Simulation summary

| compound | space group | system | theory | remark | result | lab value |
|---|---|---|---|---|---|---|
| Al₅MoTi₂ | P4/mmm | Mo_Ti× center (site 2 of 2), supercell of 32 atoms | rev-vdW-DF2 | - | density of states within about 0.4 eV of the Fermi energy 0.667 states/eV per atom | - |
| Ti₃VC₃N | R3m | O_N center, 1-in-4 replacement | HSE06 | - | density of states within about 0.4 eV of the Fermi energy 0.264 states/eV per atom | - |
| Sc₃AsTe₂ | C2/c | V_Sc× center (site 1 of 2), supercell of 36 atoms | r²SCAN | - | density of states within about 0.4 eV of the Fermi energy 0.491 states/eV per atom | - |
| Sn₇CdO₈ | Pmm2 | - | r2SCAN+rVV10 | - | density of states within about 0.4 eV of the Fermi energy 0.095 states/eV per atom | - |
| ZnTi₃C₂ MAX phase | - | V_Zn× center, supercell of 48 atoms | HISS | - | density of states within about 0.4 eV of the Fermi energy 0.295 states/eV per atom | - |
| In₃AuMg₁₂ | P4/mmm | V_Mg× center (site 5 of 5), supercell of 32 atoms | mBEEF | doubtful | density of states within about 0.4 eV of the Fermi energy 0.432 states/eV per atom | - |
| In₄Mg₇Ca₃ | P1̄ | - | r2SCAN+D3(BJ)+SOC | - | density of states within about 0.4 eV of the Fermi energy 0.436 states/eV per atom | - |
| Ga₂TaTi₃C₂ | P3m1 | N_C center (next to 6 Ti), 1-in-8 replacement | GGA-PBEsol | - | density of states within about 0.4 eV of the Fermi energy 0.332 states/eV per atom | - |
| Al₄Ni₂Mn | R3̄m | Zn_Ni center, 1-in-8 replacement | LDA | - | density of states within about 0.4 eV of the Fermi energy 0.578 states/eV per atom; spin polarisation in the vicinity of the Fermi level -38.54 %; total magnetization of the cell 4.115 μ_B; maximum local spin moment 1.279 μ_B | - |
| Ga₄PSb₃ | R3m | Sn_Sb center (site 2 of 3), 1-in-12 replacement | BEEF-vdW | - | density of states within about 0.4 eV of the Fermi energy 0.133 states/eV per atom | - |
| CrNi7 | P-6m2 | Co substituting for Ni (site 3 of 3), 1 in 21 | HISS | - | density of states within about 0.4 eV of the Fermi energy 0.270 states/eV per atom; spin polarisation in the vicinity of the Fermi level 6.60 %; maximum local spin moment 3.500 μ_B | - |
| GaPtIrMn | I4̄m2 | Al_Ga center, 1-in-8 replacement | GGA-PBEsol | - | density of states within about 0.4 eV of the Fermi energy 0.331 states/eV per atom; total magnetization of the cell 0.067 μ_B; maximum local spin moment 3.518 μ_B | - |
| Rb2NiF5 | P4/mmm | Cs substituting for Rb, 1 in 8 | GGA-PBEsol | - | density of states within about 0.4 eV of the Fermi energy 0.206 states/eV per atom; spin polarisation in the vicinity of the Fermi level 7.62 %; total magnetization of the cell 0.334 μ_B; maximum local spin moment 0.068 μ_B | - |
| SRO | Imma | - | LDA | - | density of states within about 0.4 eV of the Fermi energy 0.715 states/eV per atom; spin polarisation in the vicinity of the Fermi level -6.33 %; maximum local spin moment 0.644 μ_B | SrRuO3 (Pnma): ordered moment 1.4 μB (for Ru, neutron powder diffraction) |
| Pd₂Ca₅Ge | Fmmm | Cu_Pd center, 1-in-8 replacement | HSEsol | - | density of states within about 0.4 eV of the Fermi energy 0.444 states/eV per atom | - |
| Ga₃PtMg₃Ge₂ | P6̄2m | - | HSE06 | - | density of states within about 0.4 eV of the Fermi energy 0.168 states/eV per atom | - |
| Fe3Ni4Ga | Fmmm | - | HISS | - | density of states within about 0.4 eV of the Fermi energy 0.309 states/eV per atom; spin polarisation in the vicinity of the Fermi level -31.81 %; maximum local spin moment 3.277 μ_B | - |
| AuPt₃Sr₂Si₄ | P4̄m2 | - | HSE06 | - | density of states within about 0.4 eV of the Fermi energy 0.348 states/eV per atom | - |
| Pb₃CuHf₅ | P6₃/mcm | Sb_Pb center, 1-in-12 replacement | r²SCAN | - | density of states within about 0.4 eV of the Fermi energy 0.663 states/eV per atom | - |
| Pt₅MgP | P4/mmm | - | HSE06 | - | density of states within about 0.4 eV of the Fermi energy 0.301 states/eV per atom | - |
| Ta₄ZrC₅ | I4/mmm | Ti_Ta center (site 2 of 2), 1-in-20 replacement | SCAN+rVV10 | - | density of states within about 0.4 eV of the Fermi energy 0.286 states/eV per atom | - |
| Ni3Au5 | Cmmm | Pd substituting for Ni (next to 8 Au and 4 Ni), 1 in 12 | GGA-PBEsol | - | density of states within about 0.4 eV of the Fermi energy 1.341 states/eV per atom; spin polarisation in the vicinity of the Fermi level -14.90 %; maximum local spin moment 0.185 μ_B | - |
| ZrLaSi | P4/nmm | - | optPBE-vdW | - | density of states within about 0.4 eV of the Fermi energy 1.210 states/eV per atom | - |
| Pt₅Ag₄ | I4/mmm | - | r2SCAN+rVV10 | - | density of states within about 0.4 eV of the Fermi energy 0.825 states/eV per atom | - |